Simulation summary

Formula  Symmetry  Case  Method  Volume [Å³ per atom]  measured
ordered Zn₀.₅Cd₀.₅O  P4/mmm  under 6 GPa  PET-OMat-S (machine-learned potential)  12  -
NiRu  P4/mmm  -  PBE  12  -
trigonal Te  P3₁21  -  r²SCAN  36  volume = 34.00 Å³/atom (diffraction)
TiWSi₄  Amm2  (001) in-plane biaxial strain of -1.2%  PBEsol  14  -
ordered InTe₀.₅Se₀.₅  R3m  -  LDA  31  -
EuSnNSb  P3m1  -  PBE  25  -
HfZrTiSiO₈  I4̄m2  (110) in-plane biaxial strain of +2%  PBE  12  -
InB₂N₃  C2/m  -  rev-vdW-DF2  10  -
RuCo₂NiSi₈  P4/mmm  under 4 GPa  PET-MAD-S 1.6 (machine-learned potential)  13  -
ordered HfSn₀.₅Si₀.₅O₄  P1̄  (010) in-plane biaxial strain of -0.5%  PET-OMat-S+D3(BJ) (machine-learned potential)  11  -
Au7Cu  C2/m  -  PBEsol  17  -
FePd  P6̄m2  -  MACE-MPA-0 (machine-learned potential)  14  -
Sn₂Si₄C₅Ge  P3m1  (0001) in-plane biaxial strain of -1%  rev-vdW-DF2  14  -
BiScO3  R3c  -  PET-MAD-S 1.6 (machine-learned potential)  14  BiScO3 (C2): volume = 13.73 Å³/atom (diffraction)
LiGaS₂  P3̄m1  (0001) in-plane biaxial strain of -3%  PET-OMAD-S+D3(BJ) (machine-learned potential)  15  unstrained LiGaS2 (Pna21): volume = 19.90 Å³/atom (diffraction)
Fe2Co2PdNi  Cm  -  LDA  11  -